DFT results

compound; space group; case; measured; theory; theoretical min. direct gap [eV]
Cs₂HgSe₂; C2/m, monoclinic; -; Cs2HgSe2 (Pbam): band gap = 2.9 eV (powder, diffuse reflectance); optPBE-vdW; 1.576
Ga2AsPO6; R3m; -; -; DD-RSH-CAM; 5.449
C₆H₅NO₃; P2₁/m, monoclinic; external pressure of 1 GPa; -; rev-vdW-DF2; 2.802
RbUO₃Cl; P2₁/m, monoclinic; -; -; HSE06; 3.823
HfSiO4; I41/amd; -; -; GAM; 5.532
Pb₃CdSeTe₃; Cm, monoclinic; +3% biaxial (001) strain at constant perpendicular cell length; -; GLLB-SC; 1.560
Pb₂Hg₂ZnTe₅; I4̄m2, tetragonal; -; -; HSE06; 1.248
Sr₂BiSbO₆; C2/m, monoclinic; -; -; LAK; 3.575
Y3Sc2InN6; Pmm2; -; -; SCAN; 0.940
chalcopyrite zinc tin arsenide; -; -; band gap = 0.73 eV (chalcopyrite, at Γ); r2SCAN; 0.327
C₅FeO₅; C2/c, monoclinic; under biaxial strain of -2.4% in the (100) plane; -; HSE06+D3; 4.913
C5H3Cl2HgI2N; C2/c; -; -; HSE06+D3(BJ); 3.527